Compound & Space group & System & expt. & Method & Remark & Result \\
\hline
AlIn$_2$Sc & I$\bar{4}$m2 & - & - & r2SCAN & - & ΔH$_f$ -0.33 eV per atom \\
Bi$_2$InS$_3$Sc$_6$ & C2/m & - & - & MACE-MPA-0 (machine-learned potential) & - & wavenumber of the lowest-lying optical phonon at the Brillouin zone centre (negative if imaginary) 22.44 cm⁻¹ \\
SiV & P2$_1$3 & - & - & LDA & - & electronic density of states near the Fermi level (within about 0.4 eV) 0.616 states/eV per atom \\
Ga$_2$HfW$_5$ & P$\bar{4}$m2 & - & - & PBEsol & - & atomic volume 15.7 Å3/atom \\
TmBi2O4Br & P4/mmm & -1.5% biaxial strain in the (001) plane & - & HISS & doubtful: the run may have ended in a false, metastable or unconverged electronic or spin state & net magnetization 0.25 Bohr magnetons per atom \\
LaAlSb2S6 & R3m & - & - & PET-OMAD-S+D3(BJ) (machine-learned potential) & - & ΔH$_f$ -0.90 eV per atom \\
CdCuOS & P4/nmm & - & - & HSE06 & doubtful: it relaxed to a cell whose proportions differ from the given one's by over 8% & atomic volume 17.9 Å3/atom \\
Mg$_2$Se$_3$Te$_2$Zn$_3$ & Cm & - & - & r2SCAN & - & cell length a 14.02 angstrom; unit-cell parameter b 4.213 angstrom; cell parameter along the c axis 10.37 angstrom; density ρ 4.606 g/cm³; average nearest-neighbor distance ⟨d$_{NN}$⟩ 2.521 angstrom; β angle of the conventional unit cell 119.8 ° \\
α-vanadia & - & +1.5% biaxial strain in the (100) plane & unstrained V2O5 (Pmmn): volume = 12.80 Å³/atom (292 K, diffraction) & r2SCAN & - & atomic volume 13.0 Å3/atom \\
GaInMgSe$_2$Te$_2$ & C2 & - & - & PBEsol & - & wavenumber of the lowest-lying optical phonon at the Brillouin zone centre (negative if imaginary) 55.03 cm⁻¹ \\
Ba$_3$O$_7$Ti$_2$ & I4/mmm & - & - & PBEsol & - & ΔH$_f$ -3.19 eV per atom \\
CrMo3Ru2 & R-3m & +2.4% biaxial strain in the (11-20) plane, other dimensions held & - & HISS & - & ΔE vs. the undeformed cell 32.07 meV per atom; direction-averaged in-plane stress σ$_{ip}$ (positive for tension) 14.18 GPa \\
AuPS2 & Cm & - & - & r2SCAN+D3(BJ) & - & atomic volume 21.6 Å3/atom \\
InGaAl2N4 & I-42m & +1.2% biaxial strain in the (001) plane & - & GW (G₀W₀@r2SCAN) & - & calculated E$_g$ (direct) 3.268 eV \\
HgPbS$_2$ & P3m1 & on the lattice of CdHgS2 & - & HSE06 & - & calculated band gap 0.62 eV \\
wurtzite magnesium monosulfide & P6$_3$mc & started as wurtzite & - & PBEsol & - & isotropic aggregate V$_S$ 2.927 km/s; Debye temperature from elastic constants 347.5 K \\
BeGe$_2$N$_4$Zn & I$\bar{4}$ & - & - & LMBJ & - & calculated band gap 3.44 eV \\
CaMg$_3$Se$_4$ & Cm & -3.6% uniaxial strain along [010], other dimensions held & - & PBEsol & - & wavenumber of the lowest-lying optical phonon at the Brillouin zone centre (negative if imaginary) 22.36 cm⁻¹; orientationally averaged electronic relative permittivity ε$_r$,∞ 4.665; mean long-wavelength refractive index 2.160 \\
caesium lead chloride & Cmcm & - & CsPbCl3 (Pm-3m): volume = 35.22 Å³/atom (diffraction) & PET-OMat-S (machine-learned potential) & - & atomic volume 35.7 Å3/atom \\
Ag$_2$CdGeS$_2$Se$_2$ & P1 & - & - & MACE-MPA-0 (machine-learned potential) & - & compression modulus 46 GPa \\
alpha-Bi2SeO5 & Aem2 & -1.6% biaxial strain in the (100) plane & - & PET-OMat-S+D3(BJ) (machine-learned potential) & without LO-TO splitting & highest phonon wavenumber at q = 0 (without LO–TO splitting) 782 cm⁻¹ \\
O$_8$Si$_3$Sn & Cmmm & - & - & r2SCAN & - & atomic volume 8.8 Å3/atom \\
CuLa$_2$Ni & Amm2 & - & - & r2SCAN & - & atomic volume 24.1 Å3/atom \\
AlHg$_2$LiSe$_4$ & I$\bar{4}$ & - & - & WC & - & electron effective mass 0.13 m_0 \\
zirconium oxide & Pbca & - & ZrO2 (P21/c): volume = 11.73 Å³/atom (298 K, diffraction) & rigid-ion Morse (force field) & - & atomic volume 13.3 Å3/atom \\
Al6MoWCo4 & I4/mmm & - & - & PBEsol & - & wavenumber of the lowest-lying optical phonon at the Brillouin zone centre (negative if imaginary) 104.8 cm⁻¹ \\
Cd$_7$MgSSe$_7$ & P3m1 & - & - & LDA & - & ΔH$_f$ -0.64 eV per atom \\
ScNi5 & F-43m & -0.8% biaxial strain in the (111) plane & - & HSE06 & - & electronic density of states near the Fermi level (within about 0.2 eV) 0.721 states/eV per atom; ΔE vs. the undeformed cell 1.361 meV per atom; direction-averaged in-plane stress σ$_{ip}$ (positive for tension) -2.466 GPa \\
NiRh$_5$ & P4/mmm & -2% uniaxial strain along [001] & - & r2SCAN & - & wavenumber of the lowest-lying optical phonon at the Brillouin zone centre (negative if imaginary) 103.7 cm⁻¹ \\
AsCu$_3$Te$_4$ & I$\bar{4}$2m & +1% uniaxial strain along [100] & - & r2SCAN & - & atomic volume 26.6 Å3/atom \\
Ag$_2$FLiO$_4$S & P$\bar{4}$2m & - & - & BLYP & - & ΔH$_f$ -1.23 eV per atom \\
AlCrNiTi & F$\bar{4}$3m & -2.4% uniaxial strain along [001] & - & r2SCAN & - & net magnetization 1.25 Bohr magnetons per atom \\